[SOGGA] HfMoWN3 (Imm2), at 2.5 GPa: density of states within about 0.2 eV of the Fermi energy = 0.536 states/eV per atom
[TASK] cubic In2AgSc (Pm-3m): density of states within about 0.4 eV of the Fermi energy = 0.449 states/eV per atom
[RPA@PBEsol] tetragonal AlCo2Fe (P4/mmm) (remark: doubtful: it includes the strain energy of another functional's geometry): enthalpy of formation = -0.30 eV per atom; vs lab value: AlCo2Fe (alloy, Pm-3m): formation enthalpy = -90 kJ/mol (298 K, high-temperature direct synthesis calorimetry)
[LDA+U] monoclinic MnC2N2S2 (C2/m), spins parallel: magnetic moment = 0.71 μB/atom